rock-salt ZrN
functional: DFT (PBEsol)
mean atomic volume: 11.8 Å^3/atom
measured: volume 11.99 Å³/atom (diffraction)

Mg5CdO6 (C2/m), neutral O vacancy (next to 6 Mg), 36-atom cell, from the pure elements
functional: LAK
remark: doubtful: it includes the strain energy of another functional's geometry
defect formation enthalpy ΔH$_{f}$: 7.24 eV

hexagonal ordered W$_{0.5}$Mo$_{0.5}$STe (P$\bar{6}$m2), Va$_{\mathrm{S}}^{0}$ defect, cell size N$_{atoms}$ = 24
functional: r²SCAN+D3(BJ)
remark: doubtful
total spin moment per cell: 0.244 μB
largest local magnetic moment (spin contribution): 0.053 μB

trigonal MgCdPI (P3m1), Va$_{\mathrm{P}}^{0}$ defect, -1% biaxial strain in the (0001) plane of the ordered structure, 36-atom supercell, referenced to the pure elements
functional: DFT (LDA)
remark: doubtful: it includes the strain energy of another functional's geometry
defect formation enthalpy ΔH$_{f}$: 1.59 eV

trigonal ordered Mg$_{0.5}$Zn$_{0.5}$Te (P3m1)
functional: PBE+D3
mean atomic volume: 31.5 Å^3/atom

(001) Mo surface, film 7.9 angstroms in thickness
functional: WC
WF: 4.03 eV
measured: work function 4.5 eV (single crystal, (001) face, thermionic emission)

InP, (110) film, about 8 Å thick, with Bi for the outermost P
functional: hybrid DFT (HSE06)
remark: doubtful: the step to a band edge, which was taken from another method's bands, may not hold here
theoretical minimum vertical band gap: 0.685 eV

tetragonal ordered SrHf$_{0.5}$Zr$_{0.5}$O$_{3}$ (I4/m), N$_{\mathrm{O}}$ defect (2-fold site), sublattice concentration 1/18
functional: DFT (PBE)
total spin moment per cell: 1 μB
largest local magnetic moment (spin contribution): 0.561 μB